[r²SCAN] cubic Al2Ca3Si3O12 [Ia-3d]: shear modulus of elasticity = 109 GPa, Young's modulus E = 269 GPa, ν = 0.24, mass per unit volume = 3.60 g/cm³, bulk modulus (K) = 171 GPa, A^U = 0.01; vs observed: shear modulus = 108.9 GPa (cubic garnet, single crystal, Brillouin spectroscopy), Poisson's ratio = 0.24 (grossular), density = 3.53 g/cm³ (garnet (grossularite), natural mineral, specific gravity), bulk modulus = 168.4 GPa (cubic garnet, single crystal, Brillouin spectroscopy)
[r²SCAN] tetragonal NiYAs2 [P4/nmm]: shear modulus of elasticity = 45.3 GPa, Young's modulus E = 118 GPa, ν = 0.30, mass per unit volume = 6.76 g/cm³, bulk modulus (K) = 99.9 GPa, A^U = 0.33
[r²SCAN] tetragonal ScInP2O8 [I-4m2]: shear modulus of elasticity = 76.9 GPa, Young's modulus E = 200 GPa, ν = 0.30, mass per unit volume = 4.50 g/cm³, bulk modulus (K) = 158 GPa, A^U = 1.5
[r²SCAN] ZrRuRh2B [P4/mmm]: shear modulus of elasticity = 119 GPa, Young's modulus E = 307 GPa, ν = 0.29, mass per unit volume = 9.81 g/cm³, bulk modulus (K) = 242 GPa, A^U = 0.43
[r2SCAN+U] Cu3Mn2O8 [P-1]: shear modulus of elasticity = 36.2 GPa, Young's modulus E = 93.9 GPa, ν = 0.30, mass per unit volume = 4.76 g/cm³, bulk modulus (K) = 62.6 GPa, A^U = 2.3
[r²SCAN] tetragonal Ga4Ag8Sr [I4/mmm]: shear modulus of elasticity = 20.1 GPa, Young's modulus E = 55.7 GPa, ν = 0.39, mass per unit volume = 8.61 g/cm³, bulk modulus (K) = 83.5 GPa, A^U = 2.7
[r²SCAN] tetragonal FeLaSi [P4/nmm]: shear modulus of elasticity = 30.8 GPa, Young's modulus E = 79.4 GPa, ν = 0.29, mass per unit volume = 5.97 g/cm³, bulk modulus (K) = 61.6 GPa, A^U = 1.3
[r2SCAN+U] monoclinic Ti6Ba2O13 [C2/m]: shear modulus of elasticity = 69.6 GPa, Young's modulus E = 179 GPa, ν = 0.28, mass per unit volume = 4.74 g/cm³, bulk modulus (K) = 131 GPa, A^U = 0.49
[r2SCAN+rVV10] SeF [P1]: shear modulus of elasticity = 7.1 GPa, Young's modulus E = 18.1 GPa, ν = 0.27, mass per unit volume = 3.98 g/cm³, bulk modulus (K) = 12.2 GPa, A^U = 2.5
[r2SCAN+rVV10] triclinic C12H12BiI3N2 [P-1]: shear modulus of elasticity = 5.8 GPa, Young's modulus E = 15.0 GPa, ν = 0.30, mass per unit volume = 2.98 g/cm³, bulk modulus (K) = 8.4 GPa, A^U = 19
[r²SCAN] tetragonal AlTi4Ge7 [I-4m2]: shear modulus of elasticity = 88.4 GPa, Young's modulus E = 213 GPa, ν = 0.20, mass per unit volume = 6.32 g/cm³, bulk modulus (K) = 118 GPa, A^U = 0.16
[r²SCAN] orthorhombic Pd3TiHf2 [Cmmm]: shear modulus of elasticity = 29.0 GPa, Young's modulus E = 81.6 GPa, ν = 0.41, mass per unit volume = 11.4 g/cm³, bulk modulus (K) = 146 GPa, A^U = 2.5
[r2SCAN+U] BaNi3FeO8 [C2/m]: shear modulus of elasticity = 43.5 GPa, Young's modulus E = 113 GPa, ν = 0.30, mass per unit volume = 4.58 g/cm³, bulk modulus (K) = 91.8 GPa, A^U = 3.6
[r²SCAN] orthorhombic SnRu4Hf3 [Pmmm]: shear modulus of elasticity = 113 GPa, Young's modulus E = 287 GPa, ν = 0.27, mass per unit volume = 13.1 g/cm³, bulk modulus (K) = 211 GPa, A^U = 0.12
[r²SCAN] cubic Al4YLa [F-43m]: shear modulus of elasticity = 51.2 GPa, Young's modulus E = 125 GPa, ν = 0.22, mass per unit volume = 4.35 g/cm³, bulk modulus (K) = 75.3 GPa, A^U = 0.07
[r²SCAN] Sr6ZnAl [I4/mmm]: shear modulus of elasticity = 12.3 GPa, Young's modulus E = 30.0 GPa, ν = 0.22, mass per unit volume = 3.01 g/cm³, bulk modulus (K) = 17.6 GPa, A^U = 0.22